First-principles data

Ti2CoGa3 (space group P63/mmc), (10-10) surface, 8.7 Å film
functional: PBEsol+DMFT
highest long-lived on-site d-electron moment in the paramagnetic (PM) phase: 0.425 μB
largest instantaneous d-shell magnetic moment: 1.691 μB
m*/m_band: 1.398

intermetallic Cu3Al4 (space group R-3m, rhombohedral)
functional: LDA
calculated energy gap: 0.00 eV

Cu2HfAs2 (copper hafnium arsenide) (space group P-3m1, trigonal)
functional: r2SCAN
density of electronic states g(E) within roughly 0.4 eV on either side of the Fermi level: 0.159 states/eV per atom

Ag2SnSe3 (silver tin selenide) (space group Cm, monoclinic)
functional: TASK
calculated max. energy gap near EF: 0.586 eV
calculated occupied-unoccupied gap: 0.586 eV
measured: Ag2SnSe3 (phase not stated): band gap = 0.81 eV (293 K, photoelectric measurements)

intermetallic YCo4Al (space group P-6m2, hexagonal)
functional: PBEsol
density of electronic states g(E) within roughly 0.4 eV on either side of the Fermi level: 1.108 states/eV per atom
spin polarisation of the electronic states near the Fermi level: -51.19 %
maximum spin magnetic moment on a single atom: 1.371 μB
measured: YCo4Al (alloy, P6/mmm): ordered moment = 1.5 μB (for Co, 2 K, powder neutron diffraction)

SrCaGe (strontium calcium germanide) (space group P31m, trigonal), Ta at the Sr position (Ta_Sr), substitution level 1/9
functional: PBEsol
ΔE_sub: 3.59 eV

D022 NbAl3, Be at the Al position (Be_Al) (site 2 of 2), substitution level 1/27
functional: HSE06
density of electronic states g(E) within roughly 0.4 eV on either side of the Fermi level: 0.173 states/eV per atom

In3GaSe4 (indium gallium selenide) (space group Cm, monoclinic), Ge at the In position (Ge_In) (site 3 of 3), substitution level 1/12
functional: HSE06+D3(BJ)
calculated max. energy gap near EF: 0.248 eV
calculated occupied-unoccupied gap: 0.000 eV